According to GGA-PBE, a two-dimensional (2D) nanosheet of gallium telluride GaTe (under an in-plane biaxial strain of -2.4%) has an EA of 3.76 eV. Experiment gives WP (Pnma) a = 5.732, b = 3.249, c = 6.225 Å (single crystal, 120 K, single-crystal XRD, on the paper's own axes) and a density of 12.3 g/cm³ (MnP-type). At the GGA-PBEsol level, orthorhombic WP shows a lattice parameter along the a axis of 5.695 angstrom, a unit cell dimension b of 3.229 angstrom, a c of 6.225 angstrom, a volumetric mass density of 12.46 g/cm^3 and a mean NN distance of 2.457 angstrom. According to MACE-MPA-0 (machine-learned potential), ZrSiSe in P4/nmm (constrained to the ZrSiS lattice) has a c$_{44}$ of 113.0 GPa, a VRH Poisson's ratio of 0.264, a polycrystalline longitudinal sound velocity of 7.491 km/s, a S-wave velocity of the polycrystalline material of 4.240 km/s and a θ$_D$ from the mean sound velocity of 548.0 K. In the lab, unstrained NaCl (Fm-3m) shows a band gap of 8.72 eV (from Wannier series limit, n=1 and 2 lines, optical exciton series). According to revPBE, rock salt NaCl in Fm-3m (uniaxial strain ε = -1% along [001]) has a calculated band gap of 5.10 eV. At the GGA-PBE level, the Pd-Cu compound Pd$_2$Cu$_3$ in P4/mmm (remark: doubtful) shows a density of electronic states g(E) within roughly 0.2 eV on either side of the Fermi level of 0.399 states/eV per atom. At the DFT-LDA level, the hafnium zirconium titanium nitride HfZr$_2$TiN$_4$ in Cmmm shows a density of electronic states g(E) within roughly 0.4 eV on either side of the Fermi level of 0.372 states/eV per atom. According to PET-OMat-S (machine-learned potential), W$_3$MoGeSi$_7$ in Pm ((010) plane strained biaxially by -3%) has a strain energy of 45.12 meV/atom and a ⟨σ$_∥$⟩ (tension positive) of -18.69 GPa. At the AM05 level, the cadmium mercury fluoride Cd$_2$HgF$_6$ in P-3m1 shows a calculated direct band gap of 1.890 eV. At the r²SCAN level, a two-dimensional (2D) nanosheet of Ga$_4$Se$_3$S (remark: doubtful) shows an EA of 3.69 eV. According to rev-vdW-DF2, the platinum tin tungsten selenide PtSnWSe$_6$ in P3m1 (pressure: 0.5 GPa) has a lattice parameter along the a axis of 3.670 angstrom, a c of 17.39 angstrom, a volumetric mass density of 7.953 g/cm^3, a mean NN distance of 2.604 angstrom, a distance from tin to the closest atom in its first coordination shell of 2.693 angstrom and a longest Sn–neighbour distance in the first coordination sphere of 2.696 angstrom. According to r²SCAN, the Sn-In compound SnIn in Fd-3m (remark: doubtful: the k-mesh, or the interpolation on it, may be too coarse) has a density of electronic states g(E) within roughly 0.4 eV on either side of the Fermi level of 0.437 states/eV per atom. At the GGA-PBE level, the Pt-Co-Ni compound PtCoNi$_6$ in P4/mmm shows a magnetic moment per atom of 0.73 μ_B/atom.